| formula | space group | case | theory | result | experimental value |
|---|---|---|---|---|---|
| CoMnF6 | R-3 | - | HSE06 hybrid DFT | theoretical direct gap Eg^dir 3.69 eV; density 3.74 g/cm3 | - |
| KNa2Cu3Te3 | No. 129 | - | HSE06 hybrid DFT | theoretical direct gap Eg^dir 1.72 eV | - |
| Mg4V2O9 | No. 2 | ISPIN = 1 | r2SCAN meta-GGA | theoretical direct gap Eg^dir 1.55 eV | - |
| Mn5Cl8 | No. 12 | - | r²SCAN+U+rVV10 | theoretical direct gap Eg^dir 0.43 eV | - |
| CsTlO2 | No. 194 | - | HSE06 hybrid DFT | theoretical direct gap Eg^dir 2.32 eV | - |
| Bi2O2(SeO3) | No. 9 | - | HSE06 hybrid DFT | theoretical direct gap Eg^dir 4.24 eV | - |
| YNbN2I2 | No. 12 | - | HSE06 hybrid DFT | theoretical direct gap Eg^dir 2.72 eV | - |
| cubic perovskite RbBeF3 | - | - | HSE06 hybrid DFT | theoretical direct gap Eg^dir 9.56 eV | - |
| Mo5O14Cl2 | Pc | - | r²SCAN+rVV10 | theoretical direct gap Eg^dir 2.16 eV | - |
| TlCa2MnO5 | No. 46 | - | r²SCAN+U | theoretical direct gap Eg^dir 1.77 eV | - |
| Ba2ZrO3(TeO3) | No. 146 | - | HSE06 hybrid DFT | theoretical direct gap Eg^dir 3.92 eV; density 6.17 g/cm3; E_hull (compound itself excluded from the hull) 160 meV per atom | - |
| RbSnSb | P63mc | - | HSE06 hybrid DFT | theoretical direct gap Eg^dir 0.69 eV | - |
| orthorhombic SrHfO3 | No. 62 | - | r²SCANh | theoretical direct gap Eg^dir 5.67 eV; theoretical fundamental gap including spin–orbit effects 5.55 eV; density 7.68 g/cm3; E_hull (compound itself excluded from the hull) -50 meV per atom | density = 7.6 g/cm³ (orthorhombic perovskite); SrHfO3 (Pnma): band gap = 6.1 eV (film, spectroscopic ellipsometry) |
| Sb2S3 | No. 5 | - | r2SCAN meta-GGA | theoretical direct gap Eg^dir 1.99 eV | Sb2S3 (Pnma): smallest direct gap = 1.72 eV (single crystal, optical absorption) |
| antifluorite Ag2Te | No. 225 | - | HSE06 hybrid DFT | theoretical direct gap Eg^dir 0.06 eV | - |
| Rb2LiCeF6 | Fm-3m | - | r²SCAN+U | theoretical direct gap Eg^dir 2.40 eV | - |